{"compound": "CsSnI3", "space_group": "Pnma", "method": "PBE+D3", "remark": "it relaxed far from the starting structure", "a-axis length [angstrom]": 8.799, "lattice parameter b [angstrom]": 12.346, "c lattice constant [angstrom]": 8.458, "experimental value": "a = 10.35, b = 4.763, c = 17.684 Å (300 K, diffraction, on the paper's own axes)"}
{"compound": "manganese germanium diphosphide (MnGeP2)", "space_group": "No. 122", "method": "revPBE+D3", "remark": "D3 may have made this false; in its own antiferromagnetic order", "magnetic moment per atom [Bohr magnetons per atom]": 0.00}